Computed values

Na2O (Fm-3m), +2.4% biaxial strain in the (110) plane, other dimensions held | GW (G0W0@LDA) | calculated smallest direct gap: 3.739 eV
defect chalcopyrite Ga$_2$HgSe$_4$, -2% biaxial strain in the (110) plane | r²SCAN | volume: 25.5 Å³ per atom
CdIrEu$_4$ (No. 216) | PBE+U | magnetic moment: 4.83 μB per atom
Mo$_2$NbCoO$_{10}$ (No. 99) | GGA-PBE | density: 4.129 g/cm³ | mean distance to the nearest neighbour: 1.757 Å | lattice constant a: 6.971 Å
AlGa$_3$P$_4$ (No. 25) | HSE06@PBE | calculated band gap: 2.26 eV
Zn$_2$HfSr (No. 123) | GGA-PBEsol | density of states within about 0.2 eV of the Fermi level: 0.614 states/eV per atom
Ag$_2$Se (No. 63), started as Pnma | SevenNet-0 (machine-learned potential) | shear modulus (Hill average): 6.93 GPa | Young's modulus (Hill average): 18.93 GPa | energy relative to the Cmcm structure: 0.00 meV/atom | Poisson's ratio (Hill average): 0.365 | longitudinal speed of sound in a polycrystal: 2.204 km/s | transverse speed of sound in a polycrystal: 1.015 km/s
GaAl3P2As2 (Pm) | GGA-PBE | static dielectric constant: 11.8
In2BAs3 (P3m1) | PBEsol+D3(BJ)+SOC | calculated band gap: 0.00 eV
ZnSnO3 (R3c), -2.4% biaxial strain in the (0001) plane | PBE0@PBE | calculated band gap: 3.63 eV; vs measured: unstrained ZnSnO3 (R3c): band gap = 3.4 eV
Ge2Bi2STe4 (R3m) | rev-vdW-DF2 | formation energy: -0.16 eV per atom
CoGa3Pt2Tb3 (No. 189) | GGA-PBE | volume: 19.3 Å³ per atom
Ge2SSe (R-3m) | LDA (remark: doubtful: it includes the strain energy of another functional's geometry) | formation energy: -0.29 eV per atom
P (No. 64) | optB86b-vdW | volume: 19.0 Å³ per atom; vs measured: volume = 19.03 Å³/atom (293 K, diffraction)
Zr$_3$NbSi$_4$ (No. 47), on the lattice of NbTi3Si4 | GGA-PBEsol | density of states within about 0.2 eV of the Fermi level: 0.488 states/eV per atom
W$_2$K$_3$OBr$_{10}$ (No. 139) | LDA (remark: doubtful) | density of states within about 0.4 eV of the Fermi level: 0.590 states/eV per atom